Simulation summary

| compound | space group | case | expt. | method | remark | conduction-band effective mass [mₑ] |
|---|---|---|---|---|---|---|
| potassium sodium scandium fluoride (K<sub>2</sub>NaScF<sub>6</sub>) | P4/mmm | +0.8% biaxial strain in the (110) plane | - | DFT-PBE | doubtful | 4.61 |
| indium gallium aluminum nitride (InGaAlN<sub>3</sub>) | Cm | -1.2% biaxial strain in the (010) plane | - | DFT-PBE | - | 0.16 |
| Al1 Ni2 O6 Sb1 | R3 | +1% biaxial strain in the (0001) plane | - | DFT-PBE | - | 0.35 |
| barium lead titanium oxide (BaPbTi<sub>2</sub>O<sub>6</sub>) | Amm2 | +1.5% biaxial strain in the (001) plane, other dimensions held | - | DFT-PBE | - | 0.94 |
| strontium zirconium tin oxide (Sr<sub>2</sub>ZrSnO<sub>6</sub>) | I4/m | +2.25% biaxial strain in the (001) plane | - | vdW-DF-cx | - | 0.49 |
| sodium lanthanum hafnium oxide (NaLaHf<sub>2</sub>O<sub>6</sub>) | I-42m | - | - | DFT-r2SCAN | doubtful | 1.25 |
| rhombohedral potassium niobium oxide | - | - | - | DFT-r2SCAN | - | 0.92 |
| anatase-type stannic oxide | - | on the lattice of ZrO2 | unstrained SnO2 (P42/mnm): electron mass 0.3 m_e (density-of-states) | vdW-DF2 | doubtful: the gap is so narrow that the bands may be inverted | 0.12 |
| Mg3CdZn2O6 | Cm | -1% biaxial strain in the (001) plane | - | LAK | - | 0.30 |
| As2 Lu1 P1 Zn3 | P-6m2 | -0.5% uniaxial strain along [0001] | - | PBEsol+U | - | 0.11 |
| Cd5 Se2 Te3 | I-4m2 | - | - | DFT-PBE | - | 0.04 |
| calcium zinc oxide (CaZn<sub>3</sub>O<sub>4</sub>) | P3m1 | - | - | PBEsol+D3 | - | 0.22 |
| 2H-WS2 | P63/mmc | +3% biaxial strain in the (0001) plane | - | rVV10 | - | 0.44 |
| S3 Se1 Sn4 | Imm2 | on the lattice of Pb4S3Se | - | DFT (LDA) | doubtful | 0.16 |
| S1 Se5 Zr3 | - | sheet, on the lattice of Sn3Se5S | - | DFT-PBE | - | 0.45 |
| tungsten molybdenum telluride (W<sub>3</sub>MoTe<sub>8</sub>) | P-6m2 | -1.2% uniaxial strain along [11-20] | - | DFT-PBE | doubtful | 0.49 |
| magnesium orthotitanate | P4<sub>1</sub>22 | -3% biaxial strain in the (001) plane | - | AM05 | - | 3.76 |
| calcium bromide chloride | P2/m | +1.2% biaxial strain in the (001) plane | - | DFT-PBE | - | 0.69 |
| cubic SrTiO3 | Pm-3m | -1% biaxial strain in the (001) plane | SrTiO3 (Pm-3m): electron mass 1.5 mₑ (a cyclotron mass, at a low temperature, by quantum oscillations, on electron-doped single crystals) | DFT (LDA) | - | 0.55 |
| WSSe | P-3m1 | +2% uniaxial strain along [11-20] | - | GFN1-xTB (tight binding) | doubtful | 0.78 |
| Ge1 N8 Si5 | I-4 | - | - | GLLB-SC | - | 0.61 |
| Ga3Al3As5Sb | Cm | -1% biaxial strain in the (001) plane | - | DFT-r2SCAN | - | 0.12 |
| Sn2S3Se | Pm | +3% biaxial strain in the (100) plane | - | PBE+D3(BJ) | - | 0.35 |
| lithium indium oxide | I4<sub>1</sub>/amd | -3% biaxial strain in the (001) plane | - | r²SCAN+rVV10 | - | 0.29 |